Calculated properties

Task: estimate the PBE+D3 result for rock-salt manganese(II) oxide in Fm3̄m (remark: D3 may have made this false).
Answer: lattice constant a 4.456 Å
Measurements on it find a = 4.435 Å (face-centred cubic).

Task: estimate the MS2 result for B1 quicklime.
Answer: lattice constant a 4.796 Å
Experimentally, it has a = 4.811 Å.

Task: estimate the MS2 result for Cs₂ZnSn₃Se₈ in P2₁2₁2₁.
Answer: lattice constant a 7.905 Å, lattice constant b 13.094 Å and lattice constant c 18.656 Å
In experiments on it, a = 7.815, b = 12.653, c = 18.375 Å (293 K, diffraction, on the paper's own axes).

Q: What does BLYP give for L12 scandium trialuminide?
A: The lattice constant a is 4.151 Å.
When it is measured, a = 4.104 Å (cubic).